According to r²SCAN, AgCuHgSiSe4 in I-4 has a cell volume per atom of 24 Å³/atom.
At the BEEF-vdW level, Mg2ScSn in P4/mmm (at 2 GPa) shows a cell volume per atom of 21 Å³/atom.
According to PET-MAD-S 1.6 (machine-learned potential), BaPb3S4 in Cmmm (uniaxial strain ε = -0.8% along [010]) has a cell volume per atom of 28 Å³/atom.
According to vdW-DF3-opt1, Ti2Nb4C3 in P-3m1 has a cell volume per atom of 13 Å³/atom.
At the GFN1-xTB (tight binding) level, ordered Ga0.5Al0.5P in P-4m2 (uniaxial strain ε = +3% along [100]) shows a cell volume per atom of 22 Å³/atom.
According to PET-MAD-S 1.6 (machine-learned potential), Fr2CaCl4 in I4/mmm has a cell volume per atom of 37 Å³/atom.
At the PET-OMAD-S (machine-learned potential) level, Hf2WAl3 in R-3m (uniaxial strain ε = +3% along [0001]) shows a cell volume per atom of 17 Å³/atom.
At the Stillinger-Weber (force field) level, 8H-ZnS in P63mc (+1.6% biaxial strain in the (11-20) plane) shows a cell volume per atom of 20 Å³/atom. Experiment gives unstrained ZnS (8-layer polytype, P63mc) a volume of 19.71 Å³/atom (diffraction).
At the PET-MAD-S 1.6 (machine-learned potential) level, zinc-blende GaP shows a cell volume per atom of 20 Å³/atom. When it is measured, the volume is 20.24 Å³/atom (diffraction).
At the TM level, Cu2In2SnSb in P-4m2 shows a cell volume per atom of 21 Å³/atom.
According to GGA-PBEsol, Mg2HgZnTe4 in Pmm2 has a cell volume per atom of 32 Å³/atom.
According to r²SCAN, ordered In0.8Al0.2P in I-4 has a cell volume per atom of 25 Å³/atom.
According to r²SCAN, pyrite-type MgSe2 in Pa-3 has a cell volume per atom of 23 Å³/atom.
At the r2SCAN+SOC level, GaAl5Sb5As in Cm shows a cell volume per atom of 28 Å³/atom.
At the SCAN+rVV10 level, NaMgPO4 in I-4 (at 20 GPa) shows a cell volume per atom of 11 Å³/atom. In the lab, NaMgPO4 (P212121) at ambient pressure shows a volume of 10.93 Å³/atom (diffraction).
At the r²SCAN level, ordered Mg0.5Cd0.5O in R-3m shows a cell volume per atom of 11 Å³/atom.